Simulation summary

Task: estimate the r2SCAN+D4+SOC result for In2GaAl2As5 (space group R3m) (at 1 GPa).
Answer: theoretical smallest direct gap 0.612 eV

Q: What does HSE06 give for Ba3MoO6 (space group C2/m, monoclinic) (+0.75% biaxial strain in the (001) plane)?
A: The theoretical smallest direct gap is 3.756 eV, the energy relative to the unstrained cell is 0.634 meV/atom and the mean in-plane stress, positive in tension is 0.794 GPa.

Q: What does HSE06 give for RbAg2RhF6 (space group R-3) (-0.8% biaxial strain in the (11-20) plane)?
A: The theoretical smallest direct gap is 3.804 eV.

Experiment gives unstrained Ag2ZnSiS4 (Pc) an optical gap of 3.28 eV (at an unstated temperature, by diffuse reflectance spectroscopy).
Q: What does HSE06 give for kesterite Ag2ZnSiS4 (-0.8% uniaxial strain along [110])?
A: The theoretical smallest direct gap is 2.960 eV, the energy relative to the unstrained cell is 0.269 meV/atom and the uniaxial stress, positive in tension is -0.509 GPa.